DFT results

When Ba3Sb2 [#122] is calculated with r2SCAN meta-GGA, the electronic contribution to the dielectric constant from r2SCAN is 9.56.
When Ge3N4 [#74] is calculated with r2SCAN meta-GGA, the electronic contribution to the dielectric constant from r2SCAN is 6.44.
When Ag26W7O34 [P2] is calculated with r2SCAN meta-GGA, the electronic contribution to the dielectric constant from r2SCAN is 6.05.
We ran r2SCAN meta-GGA on CdTe and found that its electronic contribution to the dielectric constant from r2SCAN is 7.49. Measurements on it find an electronic permittivity of 7.2 (zincblende, 300 K).
We ran r2SCAN meta-GGA on Bi2O3 [I-43d] and found that its electronic contribution to the dielectric constant from r2SCAN is 4.06.
We ran r2SCAN meta-GGA on GaBa2SbO6 [#225] and found that its electronic contribution to the dielectric constant from r2SCAN is 4.55.
We ran r2SCAN meta-GGA on BaCO3 [#59] and found that its electronic contribution to the dielectric constant from r2SCAN is 3.06.
When GeO2 [C2/m] is calculated with r2SCAN meta-GGA, the electronic contribution to the dielectric constant from r2SCAN is 3.12. When GeO2 (P42/mnm) is measured, the electronic permittivity is 4.4 (along c).